DFT results

Formula & Space group & Method & Remark & Volume [Å³ per atom] & observed \\
\hline
GePt6Si2 & P-6 & DFT (r2SCAN) & - & 14.9 & - \\
Al2Ru & I4/mmm & MACE-MPA-0+D3(BJ) (machine-learned potential) & - & 13.4 & - \\
L12 CuNi3 & - & DFT (PBE) & - & 11.1 & - \\
Li4N4Pb3Sr & I-42m & vdW-DF-C09 & - & 17.5 & - \\
ordered W0.75Mo0.25Si2 & Cmmm & DFT (r2SCAN) & - & 13.4 & - \\
ordered Sc0.5In0.5N & P4/mmm & DFT (r2SCAN) & - & 12.1 & - \\
MoSe4Ta & Cm & rVV10 & - & 22.0 & - \\
Au8GePb3 & P-4m2 & DFT (r2SCAN) & - & 21.2 & - \\
MnP-type FeP & Pnma & DFT (PBEsol) & not the ground state & 10.9 & volume 11.80 Å³/atom (diffraction) \\
ordered Sn0.5Si0.5C & Cm & SevenNet-l3i5 (machine-learned potential) & - & 13.0 & - \\
CdHg5S6 & P31m & PET-OMat-S (machine-learned potential) & - & 26.9 & - \\
Ge2Si3Sn & P3m1 & SevenNet-0 (machine-learned potential) & - & 23.5 & - \\
ordered Sn1.2Ge1.6Si0.2C & Pm & DFT (PBEsol) & - & 19.9 & - \\
MgBe2B2O6 & Pnnm & DFT (PBEsol) & - & 7.6 & - \\
ordered Ba0.5Sr0.5Hf0.75Zr0.25O3 & P-1 & DFT (r2SCAN) & - & 14.1 & - \\
ordered Al0.75Ga0.25Sb0.25As0.75 & R3m & revPBE & - & 25.7 & - \\